Relaxed structures from a DFT study of Au on Te's site in TeO2 (P41212)

They can include metastable forms and reference structures, such as a clean host or a free molecule. Learned potentials proposed many of the starting structures, and made any amorphous part.

A periodic cell (AuO32Te15, charge -1), relaxed in r2SCAN with forces of up to 0.17 eV/Å left:
48
Lattice="-9.6885 0 0 0 -9.6885 0 -4.8443 -4.8443 7.7035" pbc="T T T"
Au -9.142 -9.142 -0.001
Te -9.558 -4.691 0.007
Te -4.71 -4.709 0
O -7.845 -0.969 0.407
O -3.088 -6.005 0.525
O -3.115 -1.145 0.533
O -8.152 -6.134 0.649
O -4.208 -8.381 1.389
O -4.178 -3.582 1.399
O -8.982 -3.503 1.356
Te -7.428 -2.148 1.848
O -9.17 -8.539 1.931
Te -2.551 -7.162 1.911
Te -2.545 -2.259 1.935
Te -7.508 -7.211 2.064
O -6.095 -10.309 2.439
O -10.842 -5.59 2.402
O -11.064 -10.372 2.516
O -6.161 -5.608 2.459
O -3.738 -11.465 3.326
O -8.535 -11.396 3.293
O -3.628 -6.596 3.34
O -8.478 -6.576 3.56
Te -4.977 -5.019 3.844
Te -9.865 -9.823 3.86
Te -4.966 -9.809 3.852
Te -9.815 -4.971 3.85
O -11.419 -3.632 4.143
O -6.621 -8.582 4.379
O -11.439 -8.47 4.365
O -6.552 -3.691 4.411
O -10.452 -11.005 5.246
O -5.528 -6.219 5.188
O -5.466 -10.938 5.266
O -10.433 -5.996 5.301
Te -12.056 -12.351 5.64
Te -12.005 -7.393 5.793
Te -7.103 -7.387 5.771
O -3.696 -4.325 5.772
Te -6.991 -12.274 5.857
O -13.225 -9.051 6.314
O -8.426 -9.022 6.306
O -8.348 -4.138 6.349
O -10.979 -12.996 7.055
O -5.989 -7.958 7.173
O -10.849 -7.931 7.179
O -5.813 -12.688 7.299
Te -9.537 -14.405 7.697

A periodic cell (AuO32Te15, charge -3), relaxed in r2SCAN with forces of up to 0.23 eV/Å left:
48
Lattice="-9.6885 0 0 0 -9.6885 0 -4.8443 -4.8443 7.7035" pbc="T T T"
Te -9.549 -4.784 0.009
Te -4.675 -4.674 0.002
Au -0.012 -0.011 0.002
O -8.032 -1.288 0.445
O -3.041 -5.997 0.472
O -8.157 -6.153 0.586
O -3.103 -1.072 0.551
O -4.21 -8.349 1.337
O -9.01 -3.678 1.446
O -4.057 -3.562 1.378
Te -2.508 -7.175 1.853
Te -7.48 -2.316 1.894
Te -2.495 -2.182 1.939
O -9.094 -8.385 2
Te -7.598 -7.294 2.033
O -6.045 -5.457 2.31
O -6.158 -10.334 2.446
O -10.795 -5.619 2.403
O -11.133 -10.288 2.682
O -8.622 -11.472 3.286
O -3.777 -11.484 3.286
O -3.584 -6.553 3.252
O -8.307 -6.419 3.591
Te -4.954 -4.974 3.751
Te -5.013 -9.855 3.852
Te -9.785 -4.939 3.852
Te -9.816 -9.799 3.955
O -11.268 -3.465 4.115
O -6.644 -8.622 4.42
O -6.626 -3.78 4.421
O -11.398 -8.433 4.455
O -5.443 -6.292 5.021
O -5.49 -11.001 5.258
O -10.463 -5.953 5.3
O -10.301 -10.892 5.394
Te -12.141 -12.44 5.673
O -13.235 -4.247 5.707
Te -7.16 -12.324 5.81
Te -7.029 -7.339 5.767
Te -12.018 -7.355 5.853
O -8.409 -8.899 6.329
O -8.524 -4.165 6.259
O -13.196 -9.053 6.367
O -11.001 -13.004 7.119
O -10.843 -7.886 7.236
O -5.92 -7.948 7.155
O -6.134 -12.875 7.26
Te -9.629 -14.393 7.697

A periodic cell (AuO32Te15, charge -2, atomic moments summing to 0.9 μB), relaxed in r2SCAN with forces of up to 0.17 eV/Å left:
48
Lattice="-9.6885 0 0 0 -9.6885 0 -4.8443 -4.8443 7.7035" pbc="T T T"
Au -9.097 -9.096 -0.001
Te -9.571 -4.743 0.019
Te -4.712 -4.713 0.001
O -7.85 -1.191 0.437
O -3.107 -5.999 0.532
O -3.119 -1.133 0.528
O -8.142 -6.123 0.642
O -4.226 -8.39 1.367
O -9.01 -3.597 1.404
O -4.168 -3.577 1.39
Te -2.559 -7.183 1.895
Te -7.415 -2.276 1.889
Te -2.539 -2.245 1.926
O -9.18 -8.423 1.953
Te -7.565 -7.252 2.059
O -6.125 -10.344 2.448
O -10.835 -5.619 2.405
O -6.149 -5.583 2.431
O -11.074 -10.355 2.533
O -3.747 -11.475 3.315
O -8.572 -11.443 3.28
O -3.638 -6.599 3.317
O -8.429 -6.535 3.594
Te -5.002 -5.011 3.822
Te -9.855 -9.847 3.884
Te -4.995 -9.838 3.853
Te -9.815 -4.972 3.851
O -11.379 -3.586 4.109
O -6.632 -8.59 4.392
O -11.442 -8.482 4.389
O -6.599 -3.728 4.426
O -5.511 -6.23 5.173
O -10.426 -10.994 5.275
O -5.502 -10.968 5.258
O -10.462 -5.991 5.299
Te -12.096 -12.409 5.643
Te -7.122 -12.258 5.816
Te -12.025 -7.402 5.812
Te -7.09 -7.381 5.781
O -13.268 -4.335 5.75
O -13.236 -9.068 6.337
O -8.421 -9.011 6.317
O -8.443 -4.166 6.301
O -10.969 -12.986 7.062
O -10.843 -7.951 7.176
O -5.978 -7.961 7.179
O -6.037 -12.693 7.268
Te -9.59 -14.415 7.687

A periodic cell (AuO32Te15, atomic moments summing to 0.9 μB), relaxed in r2SCAN with forces of up to 0.21 eV/Å left:
48
Lattice="-9.6885 0 0 0 -9.6885 0 -4.8443 -4.8443 7.7035" pbc="T T T"
Te -4.694 -9.539 0.012
Te -4.711 -4.708 0.005
O -7.855 -0.988 0.367
O -3.09 -5.981 0.534
O -3.174 -1.174 0.53
O -8.112 -6.128 0.677
O -8.975 -3.493 1.335
O -4.214 -8.355 1.41
O -4.204 -3.587 1.425
Te -7.442 -2.147 1.824
O -9.1 -8.669 1.931
Te -2.547 -7.127 1.929
Te -2.579 -2.287 1.922
Te -7.423 -7.156 2.094
O -11.093 -10.352 2.447
O -6.084 -10.327 2.422
O -10.832 -5.576 2.396
O -6.1 -5.678 2.527
O -8.568 -11.363 3.261
O -3.714 -11.477 3.363
O -3.58 -6.544 3.394
O -8.487 -6.59 3.547
Te -9.871 -9.797 3.744
Te -4.977 -9.817 3.85
Te -9.81 -4.967 3.852
Te -4.959 -5.035 3.973
O -11.426 -3.633 4.155
O -6.645 -8.57 4.339
O -11.399 -8.433 4.321
O -6.519 -3.727 4.445
O -10.505 -10.949 5.188
O -5.481 -10.931 5.274
O -5.513 -6.265 5.262
O -10.426 -5.987 5.306
Te -11.989 -12.251 5.605
O -3.843 -4.271 5.75
Te -11.976 -7.392 5.782
Te -7.139 -7.433 5.78
Te -6.992 -12.281 5.877
O -13.205 -9.059 6.298
O -8.438 -9.055 6.284
O -8.337 -4.125 6.37
O -10.977 -12.959 7.025
O -6.027 -8.026 7.174
O -10.827 -7.933 7.174
O -5.829 -12.693 7.331
Au -14.037 -14.037 7.696
Te -14.388 -9.541 7.696

A periodic cell (AuO32Te15, charge -5), relaxed in r2SCAN with forces of up to 0.24 eV/Å left:
48
Lattice="-9.6885 0 0 0 -9.6885 0 -4.8443 -4.8443 7.7035" pbc="T T T"
Te -4.872 -9.571 0.026
Te -4.689 -4.689 0.003
Au -0.031 -0.03 0.001
O -3.064 -6.028 0.437
O -8.055 -1.304 0.427
O -8.163 -6.241 0.561
O -3.105 -1.112 0.57
O -4.219 -8.392 1.377
O -8.95 -3.731 1.397
O -4.028 -3.591 1.384
Te -2.457 -7.173 1.851
Te -7.465 -2.341 1.876
Te -2.467 -2.2 1.943
O -9.024 -8.45 2.019
Te -7.555 -7.319 2.039
O -6.034 -5.425 2.294
O -10.763 -5.627 2.413
O -6.14 -10.339 2.457
O -11.106 -10.294 2.704
O -3.565 -6.518 3.242
O -8.625 -11.483 3.267
O -3.747 -11.487 3.299
O -8.3 -6.412 3.57
Te -4.938 -4.938 3.739
Te -4.977 -9.82 3.853
Te -9.724 -4.878 3.852
Te -9.782 -9.784 3.968
O -11.261 -3.458 4.135
O -6.647 -8.592 4.407
O -6.637 -3.782 4.438
O -11.361 -8.411 4.464
O -5.451 -6.265 5
O -5.495 -10.984 5.248
O -10.47 -5.92 5.29
O -10.27 -10.881 5.411
Te -12.164 -12.399 5.666
O -3.611 -4.176 5.687
Te -7.185 -12.31 5.829
Te -7.047 -7.312 5.762
Te -12.017 -7.303 5.855
O -13.236 -9.06 6.328
O -8.437 -8.872 6.322
O -8.577 -4.105 6.309
O -11.088 -13.01 7.143
O -5.957 -7.949 7.134
O -6.149 -12.898 7.279
O -10.871 -7.905 7.269
Te -14.414 -9.715 7.679

A periodic cell (AuO32Te15, charge -4, atomic moments summing to 0.7 μB), relaxed in r2SCAN with forces of up to 0.23 eV/Å left:
48
Lattice="-9.6885 0 0 0 -9.6885 0 -4.8443 -4.8443 7.7035" pbc="T T T"
Te -4.822 -9.568 0.004
Te -4.685 -4.685 0.003
Au -0.013 -0.012 0
O -8.035 -1.289 0.436
O -3.052 -6.008 0.459
O -8.154 -6.181 0.582
O -3.111 -1.099 0.56
O -4.204 -8.374 1.35
O -8.991 -3.691 1.422
O -4.052 -3.579 1.384
Te -2.485 -7.178 1.851
Te -7.471 -2.325 1.885
Te -2.485 -2.196 1.942
O -9.078 -8.398 2.008
Te -7.583 -7.301 2.037
O -6.041 -5.455 2.309
O -10.778 -5.619 2.411
O -6.149 -10.34 2.452
O -11.123 -10.292 2.684
O -3.577 -6.542 3.249
O -8.621 -11.472 3.276
O -3.763 -11.487 3.294
O -8.299 -6.416 3.589
Te -4.945 -4.966 3.748
Te -4.993 -9.835 3.852
Te -9.752 -4.908 3.853
Te -9.809 -9.79 3.957
O -11.263 -3.456 4.116
O -6.646 -8.607 4.412
O -6.627 -3.779 4.428
O -11.385 -8.424 4.458
O -5.448 -6.281 5.02
O -5.496 -10.993 5.251
O -10.462 -5.935 5.294
O -10.298 -10.887 5.395
Te -12.146 -12.425 5.668
O -13.246 -4.23 5.697
Te -7.17 -12.315 5.818
Te -7.043 -7.329 5.764
Te -12.021 -7.331 5.856
O -8.426 -8.896 6.323
O -8.537 -4.146 6.283
O -13.22 -9.046 6.355
O -11.028 -12.999 7.123
O -5.947 -7.955 7.146
O -10.852 -7.897 7.249
O -6.135 -12.878 7.269
Te -14.413 -9.665 7.702

A periodic cell (AuO32Te15, charge +1), relaxed in r2SCAN with forces of up to 0.22 eV/Å left:
48
Lattice="-9.6885 0 0 0 -9.6885 0 -4.8443 -4.8443 7.7035" pbc="T T T"
Te -4.626 -9.499 0.018
Te -4.732 -4.709 0.081
O -7.85 -1.005 0.279
O -3.04 -5.974 0.508
O -3.147 -1.168 0.506
O -7.986 -6.089 0.645
O -8.973 -3.484 1.317
O -4.159 -8.313 1.431
O -4.147 -3.601 1.484
O -9.028 -8.619 1.754
Te -7.453 -2.134 1.778
Te -2.534 -2.26 1.914
Te -7.458 -7.248 2.014
Te -2.526 -7.042 1.951
O -11.037 -10.291 2.406
O -6.057 -10.334 2.38
O -10.796 -5.531 2.373
O -5.984 -5.62 2.58
O -8.552 -11.323 3.221
O -3.653 -11.423 3.353
O -3.521 -6.279 3.449
O -8.477 -6.637 3.474
Te -9.83 -9.736 3.705
Te -4.974 -9.822 3.832
Te -9.756 -4.97 3.846
Te -5.041 -5.203 4.131
O -11.304 -3.571 4.148
O -11.408 -8.421 4.312
O -6.704 -8.685 4.364
O -6.394 -3.791 4.435
O -5.421 -10.981 5.25
O -10.403 -10.881 5.194
O -10.389 -5.981 5.295
O -5.521 -6.452 5.375
O -3.917 -4.382 5.454
Te -11.84 -12.138 5.567
Te -6.944 -12.273 5.841
Te -7.236 -7.582 5.812
Te -11.942 -7.397 5.803
O -8.494 -9.134 6.295
O -13.196 -9.039 6.291
O -8.276 -4.095 6.362
O -10.919 -12.902 7.013
O -6.122 -8.151 7.223
O -10.786 -7.943 7.195
O -5.805 -12.683 7.293
Au -14.026 -14.063 7.547
Te -14.367 -9.555 7.691

A periodic cell (AuO32Te15, charge -3), relaxed in r2SCAN with forces of up to 0.19 eV/Å left:
48
Lattice="-9.6885 0 0 0 -9.6885 0 -4.8443 -4.8443 7.7035" pbc="T T T"
O -7.815 -1.526 0.346
O -3.039 -5.953 0.537
O -7.852 -5.946 0.545
O -3.062 -1.143 0.534
Au -8.779 -9.478 0.836
O -4.179 -8.381 1.328
O -8.98 -3.688 1.422
O -4.136 -3.558 1.355
O -9.328 -7.814 1.835
Te -2.443 -7.163 1.865
Te -7.364 -2.478 1.915
Te -2.521 -2.275 1.932
Te -7.529 -7.09 2.057
O -6.129 -10.431 2.431
O -10.824 -5.545 2.42
O -6.001 -5.545 2.436
O -11.075 -10.383 2.583
O -8.525 -11.591 3.264
O -3.753 -11.512 3.305
O -3.537 -6.62 3.31
O -8.285 -6.301 3.635
Te -4.989 -9.873 3.814
Te -9.805 -9.873 3.89
Te -4.898 -5.011 3.893
Te -9.817 -4.89 3.888
O -11.404 -3.549 4.162
O -6.608 -8.595 4.374
O -11.314 -8.488 4.386
O -6.511 -3.799 4.465
O -5.392 -6.296 5.185
O -5.474 -10.97 5.254
O -10.276 -10.929 5.323
O -10.446 -5.978 5.299
Te -12.203 -12.498 5.737
Te -7.114 -12.311 5.834
Te -11.981 -7.419 5.796
Te -7.009 -7.396 5.789
O -13.325 -4.28 5.868
O -13.215 -9.072 6.276
O -8.373 -8.992 6.296
O -8.465 -4.208 6.258
O -10.951 -13.022 7.086
O -10.799 -8 7.145
O -5.922 -8.037 7.184
O -6.117 -12.72 7.298
Te -9.571 -14.424 7.689
Te -14.326 -9.662 7.691
Te -9.498 -9.579 7.684

A periodic cell (AuO32Te15, charge -4, atomic moments summing to 0.8 μB), relaxed in r2SCAN with forces of up to 0.23 eV/Å left:
48
Lattice="-9.6885 0 0 0 -9.6885 0 -4.8443 -4.8443 7.7035" pbc="T T T"
Te -9.576 -4.796 0.006
Te -4.703 -4.722 0.081
O -1.609 -7.683 0.199
O -7.918 -1.299 0.393
O -3.099 -1.133 0.511
O -8.162 -6.183 0.607
O -3.218 -5.901 0.761
O -4.218 -8.429 1.366
O -9.034 -3.698 1.437
O -4.183 -3.494 1.419
Te -7.454 -2.309 1.84
O -9.047 -8.537 1.912
Te -2.537 -7.223 1.938
Te -2.519 -2.22 1.926
Te -7.595 -7.382 1.994
O -5.968 -5.567 2.25
O -10.768 -5.666 2.385
O -6.123 -10.353 2.46
O -11.103 -10.286 2.526
O -8.673 -11.432 3.183
O -3.714 -11.444 3.316
O -3.656 -6.465 3.43
O -8.339 -6.52 3.537
Te -9.818 -9.847 3.848
Te -4.981 -9.825 3.848
Te -9.745 -4.986 3.814
Te -5.027 -5.016 3.757
O -6.814 -3.739 4.07
O -11.301 -3.567 4.084
O -6.636 -8.602 4.401
O -11.417 -8.484 4.472
O -5.66 -6.154 5.149
O -10.39 -10.987 5.24
O -5.451 -10.954 5.254
O -10.42 -5.995 5.266
Te -12.002 -12.429 5.663
Te -7.023 -12.491 5.762
Te -7.129 -7.407 5.792
Te -12.006 -7.353 5.856
O -12.919 -4.424 5.935
O -8.43 -4.306 6.247
O -13.194 -9.073 6.4
O -8.359 -9.056 6.407
Au -4.824 -13.581 7.118
O -10.779 -12.852 7.079
O -10.78 -7.889 7.179
O -5.945 -7.943 7.153
Te -9.595 -14.424 7.674

A periodic cell (AuO32Te15, charge -5), relaxed in r2SCAN with forces of up to 0.23 eV/Å left:
48
Lattice="-9.6885 0 0 0 -9.6885 0 -4.8443 -4.8443 7.7035" pbc="T T T"
Te -4.704 -4.73 0.1
O -1.47 -7.534 0.305
O -7.963 -1.316 0.382
O -3.091 -1.138 0.502
O -8.179 -6.18 0.63
O -3.232 -5.874 0.775
O -4.192 -8.444 1.326
O -9.046 -3.716 1.428
O -4.205 -3.478 1.429
Te -7.486 -2.334 1.827
Te -2.475 -7.212 1.908
Te -2.51 -2.209 1.925
O -9.089 -8.514 2.045
Te -7.612 -7.38 2.017
O -5.928 -5.604 2.228
O -10.74 -5.654 2.374
O -11.102 -10.28 2.529
O -6.149 -10.345 2.469
O -8.732 -11.454 3.133
O -3.715 -11.42 3.301
O -8.298 -6.47 3.548
O -3.637 -6.378 3.465
Te -4.994 -9.814 3.841
Te -9.752 -4.955 3.818
Te -5.029 -5.003 3.753
Te -9.822 -9.869 3.883
O -6.886 -3.745 3.926
O -11.307 -3.561 4.061
O -6.655 -8.595 4.407
O -11.416 -8.496 4.476
O -5.683 -6.154 5.138
O -5.421 -10.954 5.243
O -10.432 -6.017 5.231
O -10.454 -10.997 5.251
Te -6.971 -12.572 5.694
Te -12.027 -12.478 5.675
Te -7.144 -7.392 5.798
Te -12.013 -7.343 5.838
O -12.83 -4.503 5.936
O -8.469 -4.364 6.217
O -13.197 -9.093 6.408
O -8.371 -9.031 6.428
O -10.779 -12.841 7.089
O -5.946 -7.934 7.145
Au -4.704 -13.637 7.223
O -10.791 -7.87 7.166
Te -9.616 -14.429 7.658
Te -14.441 -9.664 7.698

A periodic cell (AuO32Te15, charge -3), relaxed in r2SCAN with forces of up to 0.23 eV/Å left:
48
Lattice="-9.6885 0 0 0 -9.6885 0 -4.8443 -4.8443 7.7035" pbc="T T T"
Au -8.855 -8.855 0
Te -9.554 -4.777 0.05
Te -4.706 -4.705 0
O -7.808 -1.463 0.378
O -3.163 -1.132 0.522
O -3.117 -5.921 0.584
O -8.001 -5.938 0.715
O -4.215 -8.377 1.323
O -4.181 -3.546 1.387
O -9.106 -3.616 1.466
O -9.199 -8.231 1.911
Te -2.548 -7.185 1.857
Te -7.432 -2.4 1.909
Te -2.551 -2.233 1.915
Te -7.543 -7.204 2.062
O -6.134 -10.394 2.438
O -10.806 -5.63 2.409
O -11.105 -10.302 2.497
O -6.078 -5.557 2.464
O -8.605 -11.426 3.231
O -3.742 -11.482 3.326
O -3.628 -6.596 3.305
O -8.364 -6.482 3.636
Te -9.877 -9.792 3.84
Te -5.026 -9.869 3.852
Te -9.796 -4.952 3.851
Te -4.948 -5.032 3.864
O -11.328 -3.521 4.067
O -6.637 -8.584 4.379
O -11.44 -8.471 4.399
O -6.58 -3.759 4.476
O -10.404 -10.922 5.24
O -5.458 -6.259 5.208
O -5.55 -10.977 5.267
O -10.474 -5.962 5.294
Te -12.049 -12.389 5.641
Te -7.245 -12.274 5.796
Te -12.028 -7.391 5.848
Te -7.077 -7.393 5.79
O -13.076 -4.356 5.793
O -8.461 -4.263 6.239
O -8.39 -9.025 6.317
O -13.22 -9.058 6.379
O -10.782 -12.847 6.988
O -10.764 -7.96 7.12
O -5.976 -8.005 7.183
O -6.307 -12.651 7.328
Te -9.623 -14.4 7.654

A periodic cell (AuO64Te31, charge -1), relaxed in r2SCAN:
96
Lattice="0 9.6885 -7.7035 9.6885 0 -7.7035 -9.6885 0 -7.7035" pbc="T T T"
O -1.389 8.989 -20.6
O 1.124 8.026 -19.848
Te -0.186 9.591 -19.291
Te 4.696 9.565 -19.243
O -1.705 5.983 -18.737
O -0.72 8.415 -17.85
O 4.142 8.442 -17.844
Te -2.244 7.141 -17.337
Te 2.537 7.104 -17.322
O -3.546 5.487 -16.801
O 1.306 5.474 -16.75
O -1.127 6.621 -15.909
O 3.692 6.597 -15.925
O -0.958 1.843 -15.812
Te -4.698 4.991 -15.406
Te 0.108 4.966 -15.379
O -7.848 8.729 -15.001
O 1.721 8.49 -14.882
O 6.557 8.493 -14.86
O -3.069 8.559 -14.905
O 1.534 3.531 -14.781
O -3.111 3.663 -14.848
O -4.203 6.14 -14.01
O 0.663 6.069 -13.957
O 5.496 6.075 -13.99
Te -7.445 7.548 -13.568
O 0.491 1.157 -13.482
Te -2.549 7.444 -13.475
Te 2.293 7.356 -13.492
Te 7.133 7.386 -13.457
Te -2.571 2.54 -13.437
Te 2.123 2.458 -13.343
O 3.573 4.095 -12.967
O -6.124 4.159 -12.97
O 3.622 8.939 -13.028
O -1.276 8.969 -12.962
O -6.113 9.076 -12.968
O -1.243 4.107 -12.939
O -3.708 7.984 -12.076
O -3.699 3.099 -12.031
O 6.017 3.057 -12.048
O 5.966 7.836 -12.038
O 1.212 7.898 -12.047
O 1.192 3.17 -11.868
Te 4.684 4.671 -11.579
Te 4.73 9.497 -11.607
Te -5.019 4.684 -11.53
Te -0.193 4.731 -11.503
Te -0.098 9.502 -11.522
O -1.79 1.214 -11.063
O -6.631 6.02 -11.062
O -1.853 5.969 -11.072
O 3.1 5.993 -11.078
O 3.071 1.179 -11.044
O -0.701 8.302 -10.212
O 4.106 8.449 -10.169
O -5.597 3.575 -10.14
O -0.751 3.625 -10.08
O 4.158 3.569 -10.138
O 9.075 3.579 -10.14
Te -7.231 2.124 -9.766
Te -2.303 7.134 -9.652
Te 2.541 7.119 -9.671
Te -2.332 2.294 -9.617
Te 2.572 2.298 -9.605
Te 7.548 2.245 -9.54
O -3.617 0.663 -9.151
O 1.237 5.489 -9.165
O 1.291 0.665 -9.088
O -3.612 5.495 -9.119
O 6.22 0.676 -9.025
O -6.156 1.534 -8.33
O -1.194 6.556 -8.25
O 3.665 6.58 -8.261
O -1.196 1.722 -8.228
O 3.734 1.744 -8.229
Te -4.722 0.107 -7.732
Te 0.139 0.138 -7.703
Te 5.01 0.127 -7.685
Au -9.154 0.535 -7.703
Te -4.725 4.964 -7.703
Te 0.128 5.01 -7.721
O -3.093 3.689 -7.184
O 1.742 3.732 -7.176
O -4.214 1.303 -6.359
O 0.676 6.218 -6.38
O 0.665 1.288 -6.317
O 5.489 1.234 -6.24
Te -2.586 2.536 -5.787
Te 2.297 2.571 -5.8
O -1.25 4.144 -5.264
O 1.175 3.069 -4.362
Te -0.124 4.696 -3.867
O 3.169 1.194 -3.539
O -1.662 1.127 -3.262
O 1.158 0.49 -1.925

A periodic cell (AuO64Te31, charge +1), relaxed in r2SCAN:
96
Lattice="0 9.6885 -7.7035 9.6885 0 -7.7035 -9.6885 0 -7.7035" pbc="T T T"
O -1.408 9.009 -20.626
O 1.088 8.016 -19.876
Te -0.189 9.589 -19.326
Te 4.644 9.572 -19.26
O -1.662 5.992 -18.747
O -0.68 8.44 -17.867
O 4.132 8.439 -17.849
Te -2.197 7.161 -17.362
Te 2.539 7.105 -17.303
O -3.506 5.474 -16.828
O 1.308 5.486 -16.761
O -1.11 6.664 -15.907
O -0.954 1.842 -15.845
O 3.647 6.621 -15.849
Te -4.652 4.942 -15.465
Te 4.881 4.933 -15.315
Te 0.139 5.023 -15.345
O -7.891 8.679 -15.088
O -3.061 3.624 -14.927
O 6.564 8.464 -14.889
O 1.762 8.596 -14.866
O 1.603 3.603 -14.829
O -3.055 8.617 -14.845
O -4.107 6.103 -14.027
O 5.462 6.086 -13.968
O 0.694 6.151 -13.938
O 0.576 1.112 -13.678
Te -7.5 7.536 -13.609
Te -2.562 2.533 -13.462
Te -2.627 7.374 -13.511
Te 7.152 7.378 -13.476
Te 2.312 7.505 -13.467
Te 2.167 2.492 -13.416
O 3.699 8.976 -13.062
O -1.261 4.127 -12.973
O 3.601 4.098 -12.956
O -6.084 4.229 -13.01
O -6.146 9.064 -12.992
O -1.086 9.026 -12.87
O -3.709 3.123 -12.079
O -3.701 7.961 -12.09
O 1.145 3.132 -11.97
O 6.047 3.053 -12.016
O 5.99 7.824 -12.041
O 1.309 8.234 -11.942
Te -4.99 4.735 -11.592
Te 4.707 4.69 -11.564
Te 4.812 9.482 -11.606
Te -0.211 4.7 -11.514
Te -0.207 9.302 -11.266
O 3.08 1.19 -11.058
O 3.093 5.983 -11.074
O -1.779 1.192 -11.047
O -1.952 5.819 -11.039
O -6.597 5.998 -11.02
O 9.096 3.547 -10.169
O -5.589 3.575 -10.173
O 4.138 8.451 -10.184
O -0.685 3.557 -10.094
O 4.192 3.599 -10.11
O -0.745 8.035 -10.067
Te -7.06 2.301 -9.882
Te -2.303 2.302 -9.621
Te 2.589 2.316 -9.614
Te 7.574 2.252 -9.566
Te -2.475 6.931 -9.597
Te 2.583 7.102 -9.645
O 1.2 5.543 -9.151
O -3.591 0.679 -9.141
O 1.262 0.739 -9.078
O 6.265 0.677 -9.067
O -3.764 5.39 -9.13
O -6.171 1.541 -8.403
O 3.753 1.75 -8.252
O 3.725 6.545 -8.257
O -1.199 1.767 -8.182
O -1.383 6.357 -8.18
Au -9.21 0.459 -7.845
Te -4.726 0.138 -7.744
Te 5.05 0.13 -7.723
Te 0.138 0.222 -7.671
Te 0.128 4.965 -7.717
O -3.139 3.723 -7.157
O 1.795 3.738 -7.203
O -4.267 1.351 -6.372
O 0.633 6.214 -6.385
O 5.534 1.233 -6.276
O 0.698 1.344 -6.258
Te -2.608 2.539 -5.795
Te 2.336 2.564 -5.834
O -1.207 4.106 -5.28
O 1.295 3.099 -4.341
Te -0.103 4.69 -3.881
O 3.247 1.22 -3.567
O -1.536 1.037 -3.252
O 0.937 0.374 -2.235

A periodic cell (AuO64Te31, charge -3), relaxed in r2SCAN with forces of up to 0.13 eV/Å left:
96
Lattice="0 9.6885 -7.7035 9.6885 0 -7.7035 -9.6885 0 -7.7035" pbc="T T T"
O -1.441 8.96 -20.537
O 1.109 7.798 -19.786
Te -0.136 9.474 -19.305
Te 4.63 9.538 -19.282
O -1.719 5.989 -18.729
O -0.646 8.393 -17.827
O 4.119 8.439 -17.844
Te -2.26 7.131 -17.322
Te 2.527 7.096 -17.338
O -3.547 5.527 -16.81
O 1.212 5.532 -16.825
O -1.166 6.622 -15.89
O 3.644 6.58 -15.902
Te -4.678 5.038 -15.379
Te 0.146 4.989 -15.363
Te 4.933 4.957 -15.424
O -7.934 8.18 -14.997
O 1.768 3.849 -14.858
O 6.52 8.491 -14.856
O -3.02 8.607 -14.873
O 1.756 8.563 -14.885
O -3.072 3.806 -14.826
Au 0.851 0.244 -14.532
O 5.5 6.063 -13.995
O -4.21 6.217 -14.014
O 0.651 6.191 -13.991
O 0.283 1.937 -13.584
Te -2.466 2.58 -13.535
Te -7.406 7.229 -13.458
Te 2.291 7.418 -13.473
Te 7.075 7.353 -13.459
Te 2.055 2.674 -13.379
Te -2.507 7.512 -13.433
O 3.636 4.264 -13.018
O -6.192 8.916 -12.954
O 3.639 9.027 -13.022
O -6.069 4.111 -12.926
O -1.216 4.235 -12.93
O -1.267 9.006 -12.894
O -3.609 3.096 -12.074
O 5.942 3.066 -12.086
O 5.913 7.798 -12.04
O -3.702 8.029 -12.048
O 1.236 7.973 -12.042
O 1.349 3.538 -11.831
Te 4.678 4.74 -11.562
Te 4.742 9.558 -11.589
Te -4.888 4.646 -11.517
Te -0.19 4.848 -11.477
Te -0.134 9.608 -11.405
O -6.389 1.293 -11.226
O 2.997 1.184 -11.061
O -1.654 1.177 -10.999
O -6.585 5.983 -11.018
O -1.908 6.029 -11.003
O 3.122 6.061 -11.039
O 4.105 3.597 -10.159
O -0.648 8.314 -10.154
O 9.013 3.539 -10.106
O -5.386 3.627 -10.071
O -0.709 3.67 -10.09
O 4.103 8.532 -10.141
Te -7.289 2.033 -9.7
Te -2.277 2.286 -9.627
Te 2.534 2.32 -9.629
Te -2.282 7.187 -9.564
Te 2.533 7.162 -9.609
Te 7.358 2.27 -9.53
O 6.04 0.627 -9.164
O -3.586 0.679 -9.129
O 1.24 0.676 -9.115
O 1.288 5.51 -9.066
O -3.603 5.584 -9.061
O -6.097 1.542 -8.289
O 3.729 6.607 -8.272
O -1.172 1.767 -8.192
O 3.679 1.753 -8.24
O -1.157 6.542 -8.193
O 8.329 1.803 -8.064
Te -4.741 0.116 -7.746
Te 0.147 0.148 -7.681
Te 4.963 0.143 -7.702
Te 0.131 4.939 -7.69
O -3.113 3.659 -7.203
O 1.776 3.705 -7.154
O 5.551 1.315 -6.353
O -4.266 1.272 -6.329
O 0.679 1.295 -6.303
O 0.629 5.986 -6.205
Te -2.634 2.521 -5.779
Te 2.337 2.56 -5.757
O -1.291 4.09 -5.224
O 1.181 3.047 -4.344
Te -0.155 4.646 -3.827
O -1.726 1.108 -3.23
O 1.26 0.561 -1.869
